DFT results

Ta2YLaO8 (C2, #5), neutral La self-interstitial (La_{i}), 24-site supercell | PW91 | calculated widest gap in the density of states around E_F 2.544 eV | calculated HOMO-LUMO gap 0.000 eV
ordered Ge0.125Si0.875 (P-43m, #215), neutral Si self-interstitial (Si_{i}), 32-site supercell | mBJ | calculated widest gap in the density of states around E_F 1.006 eV | calculated HOMO-LUMO gap 0.000 eV
HfTiGe2O8 (I-4m2) | SCAN | calculated widest gap in the density of states around E_F 3.133 eV | calculated HOMO-LUMO gap 3.133 eV
Li2HfMoO6 (R3) | HSE06@PBE | calculated widest gap in the density of states around E_F 4.320 eV | calculated HOMO-LUMO gap 4.320 eV
Ga3Al2As5 (Cm), P substituting for As (site 5 of 5), 1 in 15 | RPBE | calculated widest gap in the density of states around E_F 1.277 eV | calculated HOMO-LUMO gap 1.277 eV [measured: Al0.40Ga0.60As (alloy, F-43m): band gap = 1.92 eV (film, 296 K, band-edge photoluminescence peak energy, composition by AES)]
ZrGe3O8 (Immm, #71), Ge-site Hf (HfGe) (site 2 of 2), 1 of 6 replaced | HSE06@PBE | calculated widest gap in the density of states around E_F 3.506 eV | calculated HOMO-LUMO gap 3.506 eV
ordered Ga0.75Al0.25P (P1, #1) | WC | calculated widest gap in the density of states around E_F 1.484 eV | calculated HOMO-LUMO gap 1.484 eV
Sn2KCl5 (Fmmm, #69), neutral Cl vacancy (VCl) (1-fold site), 32-site supercell | PBEsol0 | calculated widest gap in the density of states around E_F 1.967 eV | calculated HOMO-LUMO gap 1.871 eV | total magnetic moment per cell 1 μB | maximum local spin moment 0.376 μB
GeBi4Te7 (P-3m1, #164) | PBEsol0 | calculated widest gap in the density of states around E_F 1.496 eV | calculated HOMO-LUMO gap 1.496 eV [measured: band gap = 0.21 eV (electrical resistivity)]
2H-WSe2, at a (0001) biaxial strain of +0.5% | rev-vdW-DF2 | calculated widest gap in the density of states around E_F 0.947 eV | calculated HOMO-LUMO gap 0.947 eV [measured: unstrained WSe2 (layer-type, P63/mmc): band gap = 1.2 eV]
ordered Sb2Se0.5Te2.5, two-dimensional (2D) nanosheet | HSE06@PBE | calculated widest gap in the density of states around E_F 0.905 eV | calculated HOMO-LUMO gap 0.905 eV
GeSiO4 (P-421m), Ga substituting for Ge, 1 in 4 | DFT (PBE) | calculated widest gap in the density of states around E_F 3.203 eV | calculated HOMO-LUMO gap 0.000 eV
zinc-blende GaP (F-43m) | rSCAN | calculated widest gap in the density of states around E_F 1.899 eV | calculated HOMO-LUMO gap 1.899 eV [measured: band gap = 2.26 eV (cubic, 300 K)]
ordered Al0.75In0.25P (P-43m, #215) | DFT (r2SCAN) | calculated widest gap in the density of states around E_F 2.048 eV | calculated HOMO-LUMO gap 2.048 eV
InLiCs2Cl4 (P4mm, #99), Cl-site S (SCl) (next to 1 Li), 1 of 16 replaced | SCAN | calculated widest gap in the density of states around E_F 2.988 eV | calculated HOMO-LUMO gap 0.000 eV
NbSbO5 (Cc, #9), neutral O vacancy (VO) (next to 1 Nb and 1 Sb), 28-site supercell | PBE0@PBE | calculated widest gap in the density of states around E_F 3.556 eV | calculated HOMO-LUMO gap 3.556 eV
ordered Ge0.25Si0.75O2 (P2/m, #10) | HSE06@PBE | calculated widest gap in the density of states around E_F 5.517 eV | calculated HOMO-LUMO gap 5.517 eV
ZB GaAs | HSE06@PBE | calculated widest gap in the density of states around E_F 1.204 eV | calculated HOMO-LUMO gap 1.204 eV [measured: band gap = 1.4 eV (300 K)]
Al3PAs2 (P3m1, #156), biaxially strained by +1.2% in the (0001) plane ({111} in cubic notation) | PBE0 | calculated widest gap in the density of states around E_F 2.811 eV | calculated HOMO-LUMO gap 2.811 eV
AlAs (Cmc2_1, #36), Al-site Ga (GaAl), -1% biaxial strain in the (10-10) plane, 1/16 doping | DFT (PBEsol) | calculated widest gap in the density of states around E_F 1.435 eV | calculated HOMO-LUMO gap 1.435 eV [measured: undoped AlAs (cubic, F-43m): band gap = 2.16 eV (indirect)]
Al3B5N8 (Cm, #8), neutral Al vacancy (VAl) (site 1 of 3), 32-site supercell | DFT-LDA (remark: doubtful: the moment doesn't fit the electron count, so bands are partly filled on this k-mesh) | calculated widest gap in the density of states around E_F 2.769 eV | calculated HOMO-LUMO gap 0.000 eV
GeTiO4 (Cmmm, #65) | hybrid DFT (HSE06) | calculated widest gap in the density of states around E_F 2.851 eV | calculated HOMO-LUMO gap 2.851 eV
moissanite-6H (SiC), Si-site Al (AlSi) (site 3 of 3), 1 of 24 replaced | DFT (PBEsol) | calculated widest gap in the density of states around E_F 1.746 eV | calculated HOMO-LUMO gap 0.000 eV [measured: undoped SiC (6H, P63mc): band gap = 3.0 eV (UV-Vis-NIR transmission)]
Mg2Zn2S3Se (P3m1), neutral S vacancy (next to 1 Mg and 3 Zn), 32-atom cell | HSE06@PBE | calculated widest gap in the density of states around E_F 2.727 eV | calculated HOMO-LUMO gap 2.727 eV